Computed values

DFT-LDA predicts that a Se atom occupying a Br lattice site (13-fold site) in phosgenite-type Pb2CO3Br2 (1 in 8) has a maximum spin magnetic moment on a single atom of 0.243 Bohr magnetons. DFT (PBE) gives the (11-20) facet of hexagonal molybdenum phosphide (9.6 Å film) a WF of 4.5 eV. BLYP predicts that Cs2HI (No. 127) has an atomic volume of 46 Å³ per atom. SevenNet-0 (machine-learned potential) gives a neutral S-on-Co antisite in CoSbS (P213) (24-atom cell, from the pure elements) a formation enthalpy of 1.0 eV. DFT (PBEsol) gives a Sb atom occupying a Se lattice site in a sheet of Sn2PtS4Se2 (1 in 6) (remark: doubtful) a total magnetic moment per cell of 0.998 Bohr magnetons. DFT (PBE) gives a P atom occupying a S lattice site in wurtzite zinc sulfide (12.5% P) (remark: doubtful) a total magnetic moment per cell of 0.092 Bohr magnetons and a maximum spin magnetic moment on a single atom of 0.020 Bohr magnetons. PET-OMat-S (machine-learned potential) gives Ti6BSi2 (No. 189) an atomic volume of 15 Å³ per atom. In the lab, Ti6BSi2 (P-62m) shows a volume of 14.86 Å³/atom (diffraction). DFT (PBEsol) predicts that a neutral missing Bi atom (next to 6 Ba and 3 Na) in Na-Ba-Bi compound NaBaBi (No. 157) (27-atom cell) (remark: doubtful: the moment doesn't fit the electron count, so bands are partly filled on this k-mesh) has a total magnetic moment per cell of 0.747 Bohr magnetons and a maximum spin magnetic moment on a single atom of 0.017 Bohr magnetons. DFT-LDA gives CsKNaAlH6 (F-43m) a formation energy of -0.3 eV per atom. DFT (r2SCAN) predicts that wurtzite AlP (P63mc) has an atomic volume of 21 Å³ per atom. hybrid DFT (HSE06) predicts that a sheet of LiCuBr2 (P-4m2) (1 layer) has a calculated E_g^dir of 4.133 eV. SevenNet-l3i5 (machine-learned potential) gives an As atom occupying a Ge lattice site in GeSi7 (No. 38) (1 in 4) a substitutional energy of 0.4 eV. DFT (PBE) gives titanium molybdenum carbide (TiMoC) (No. 156) a lattice parameter a of 3.014 Å, a unit-cell edge length c of 4.822 Å, a D_calc of 6.819 g/cm3, a mean NN distance of 2.119 Å and a closest atom–atom distance of 2.115 Å. DFT (PBE) predicts that a neutral missing P atom in B3N2P (No. 156) (24-atom cell) has a mean density of states in a window of roughly ±0.4 eV centred on E_F of 0.136 states/eV per atom. DFT (PBEsol) gives the (11-20) facet of trigonal dititanium carbide (No. 166) (6.1 Å film) a mean density of states in a window of roughly ±0.2 eV centred on E_F of 1.223 states/eV per atom. PET-OMat-S (machine-learned potential) gives an Y atom occupying a Zr lattice site in Hf-Zr compound HfZr (No. 187) (under -3% of biaxial strain in the (0001) plane, 1 in 18) a substitutional energy of 0.6 eV. MS2 predicts that the Ag-Al compound AgAl (No. 187) has a mean density of states in a window of roughly ±0.2 eV centred on E_F of 0.232 states/eV per atom and an avg. Fermi velocity v_F of 10.14 10⁵ m/s. LDA (VWN) gives the (11-20) facet of hcp copper (7.7 Å film) a mean density of states in a window of roughly ±0.2 eV centred on E_F of 0.390 states/eV per atom. DFT (PBEsol) predicts that tantalum tungsten carbide (TaW2C3) (No. 187) has a mean density of states in a window of roughly ±0.2 eV centred on E_F of 0.346 states/eV per atom, a shear modulus (VRH average) of 242.5 GPa, an E_VRH of 598.2 GPa, a C11 of 656.1 GPa, a C12 of 233.5 GPa and a C13 of 172.4 GPa. DFT (PBE) predicts that a neutral Si vacancy (site 2 of 3) in open-framework Si (Si24) (Cmcm) (36-atom cell, from the pure elements) (remark: doubtful) has a formation enthalpy of 3.8 eV. B3LYP predicts that Br substituting for S (next to 2 Si) in SnSiS4 (P-4m2) (1 in 16) has a calculated gap between the highest occupied and lowest unoccupied levels of 0.000 eV. SCAN predicts that K3NaTe2O6 (No. 147) has a formation energy of -1.7 eV per atom. vdW-DF2 gives a neutral H interstitial in CdHgI4 (P-4m2) (24-atom cell, from the pure elements) a formation enthalpy of 1.7 eV. DFT (PBEsol) gives 2H-zinc selenide an atomic volume of 22 Å³ per atom. In the lab, it shows a volume of 22.39 Å³/atom (diffraction).